Computed values

At the MACE-MPA-0 (machine-learned potential) level, Ac2ZnSn (space group Fm-3m, No. 225) ((001) plane strained biaxially by +1%, remaining dimensions unchanged) (remark: without LO-TO splitting) shows a highest Γ-point phonon frequency of 99 cm-1.
At the MACE-MPA-0+D3(BJ) (machine-learned potential) level, Ta2SnTiO8 (space group I-42m, No. 121) (remark: without LO-TO splitting) shows a highest Γ-point phonon frequency of 760 cm-1.
At the LDA level, In2GaAlO6 (space group Cm, No. 8) (remark: without LO-TO splitting) shows a highest Γ-point phonon frequency of 757 cm-1.
According to MACE-MPA-0 (machine-learned potential), KAlNb2O6 (space group P4/mmm, No. 123) (remark: without LO-TO splitting) has a highest Γ-point phonon frequency of 619 cm-1.
According to SevenNet-l3i5 (machine-learned potential), ThAsSe (space group P4/nmm, No. 129) (remark: without LO-TO splitting) has a highest Γ-point phonon frequency of 177 cm-1.
According to Stillinger-Weber (force field), CdHgZnS3 (space group P3m1, No. 156) (remark: without LO-TO splitting) has a highest Γ-point phonon frequency of 445 cm-1.
According to PBE, rutile MgF2 (space group P42/mnm, No. 136) (remark: without LO-TO splitting) has a highest Γ-point phonon frequency of 493 cm-1. When it is measured, the highest zone-centre phonon is 515 cm⁻¹ (polarized Raman scattering at room temperature).
According to PET-OMAD-S (machine-learned potential), Hg2Zn2S3Se (space group P3m1, No. 156) (remark: without LO-TO splitting) has a highest Γ-point phonon frequency of 310 cm-1.
According to rigid-ion Morse (force field), Ca2ZrTiO6 (space group P4/mmm, No. 123) (remark: without LO-TO splitting) has a highest Γ-point phonon frequency of 1025 cm-1.
According to PBEsol, Na6PBi (space group P-6m2, No. 187) (remark: without LO-TO splitting) has a highest Γ-point phonon frequency of 215 cm-1.
According to PBEsol, RuPt (space group P4/mmm) (remark: without LO-TO splitting) has a highest Γ-point phonon frequency of 212 cm-1.
At the MEAM (force field) level, Ni5Pd3 (space group I4/mmm) (remark: without LO-TO splitting) shows a highest Γ-point phonon frequency of 275 cm-1.